First-principles data

Q: What does DFT (PBEsol) give for tetragonal RhPtTi2 (P4/mmm, tetragonal)?
A: The volume is 15 Å³ per atom.

Q: What does PET-OMAD-S (machine-learned potential) give for NaCl-type NaI?
A: The volume is 33 Å³ per atom.
As measured, it has a volume of 33.90 Å³/atom (diffraction).

Q: What does Stillinger-Weber (force field) give for zinc-blende ZnSe (F-43m) (+2% uniaxial strain along [001])?
A: The volume is 23 Å³ per atom.
In experiments on unstrained ZnSe (F-43m), the volume is 22.55 Å³/atom (diffraction).

Q: What does DFT (PBE) give for tetragonal CaRh2P2 (I4/mmm, tetragonal)?
A: The volume is 16 Å³ per atom.

Task: estimate the DFT (r2SCAN) result for alpha-Ta2C.
Answer: volume 14 Å³ per atom
When it is measured, the volume is 13.77 Å³/atom (293 K, diffraction).

Task: estimate the AM05 result for zinc-blende CdSe (F-43m).
Answer: volume 29 Å³ per atom
Experimentally, CdSe (P63mc) has a volume of 28.05 Å³/atom (diffraction).

Q: What does DFT (PBE) give for tetragonal NaLiH2 (P4/mmm, tetragonal)?
A: The volume is 11 Å³ per atom.

Q: What does DFT (r2SCAN) give for tetragonal SnS (P42/mmc, tetragonal)?
A: The volume is 26 Å³ per atom.
In experiments on SnS (Pnma), the volume is 24.19 Å³/atom (diffraction).

Q: What does DFT (r2SCAN) give for cubic HfPdSi (F-43m, cubic)?
A: The volume is 18 Å³ per atom.
Measurements on HfPdSi (Pnma) find a volume of 16.05 Å³/atom (diffraction).

Task: estimate the DFT (PBEsol) result for BeZnSeTe (R3m) (-1% biaxial strain in the (0001) plane).
Answer: volume 22 Å³ per atom

Task: estimate the PET-OMat-S (machine-learned potential) result for trigonal SrGaSnH (P3m1, trigonal) (ε_[0001] = +1.5%, uniaxial).
Answer: volume 23 Å³ per atom
When unstrained SrGaSnH (P3m1) is measured, the volume is 22.59 Å³/atom (diffraction).

Task: estimate the DFT (PBEsol) result for tetragonal NbGa3 (I4/mmm, tetragonal) ((001)-plane biaxial strain: -1.5%).
Answer: volume 15 Å³ per atom
Experiment gives unstrained NbGa3 (I4/mmm) a volume of 15.65 Å³/atom (293 K, diffraction).

Q: What does DFT (r2SCAN) give for α-GeTe (P = 3 GPa)?
A: The volume is 26 Å³ per atom.
When GeTe (Fm-3m) at ambient pressure is measured, the volume is 27.27 Å³/atom (diffraction).

Task: estimate the MACE-MPA-0 (machine-learned potential) result for hexagonal Ta2NbN3 (P-6, hexagonal).
Answer: volume 11 Å³ per atom

Q: What does DFT (PBEsol) give for trigonal Ti2CuAl (P3m1, trigonal)?
A: The volume is 15 Å³ per atom.

Q: What does PET-OMat-S (machine-learned potential) give for trigonal GaAl2P2Sb (P3m1, trigonal) (ε_[0001] = +2%, uniaxial)?
A: The volume is 24 Å³ per atom.